Compound & Symmetry & Case & Theory & Mean atomic volume [Å³ per atom] & measured \\
\hline
L10 AuCu & P4/mmm, No. 123 & +1% uniaxial strain along [100] & r²SCAN & 14.6 & unstrained AuCu (P4/mmm): volume 14.39 Å³/atom (diffraction) \\
rhombohedral FrTlI2 & R-3m, No. 166 & - & PET-MAD-S 1.6 (machine-learned potential) & 51.7 & - \\
tetragonal AlB4N5 & I-4m2, No. 119 & -1.5% biaxial strain in the (001) plane & TPSS & 6.6 & - \\
orthorhombic Y2HfNiCu2Al3 & Amm2, No. 38 & - & HSE06 & 18.0 & - \\
triclinic TaWS4 & P1, No. 1 & - & rVV10 & 19.2 & - \\
cubic ordered Mg0.25Cd0.75Se & P-43m, No. 215 & - & WC & 28.0 & - \\
TaCrC & P3m1 & +0.75% biaxial strain in the (11-20) plane & PET-OMat-S (machine-learned potential) & 12.1 & - \\
zinc-blende cadmium monosulfide & F-43m, No. 216 & +3% biaxial strain in the (111) plane & r²SCAN & 26.3 & unstrained CdS (F-43m): volume 24.81 Å³/atom (diffraction) \\
Ti3AuAl2 & P4/mmm & - & r²SCAN+SOC & 16.2 & - \\
monoclinic ordered In0.5Ga0.25Al0.25P & Pm, No. 6 & - & HSE06 & 23.0 & - \\
LaOBr & P4/nmm & - & PET-MAD-S 1.6 (machine-learned potential) & 21.6 & volume 21.31 Å³/atom (diffraction) \\
monoclinic TiWGeSi3 & C2, No. 5 & - & r²SCAN & 14.1 & - \\
orthorhombic Hf2AlN & Immm, No. 71 & - & r²SCAN & 15.7 & - \\
cubic YMgAl4 & F-43m, No. 216 & - & PBEsol & 19.3 & - \\
trigonal V3S5Se & P3m1, No. 156 & - & rVV10 & 18.3 & - \\
tetragonal Sr3Ga2Se6 & I4/mmm, No. 139 & - & HISS & 27.3 & - \\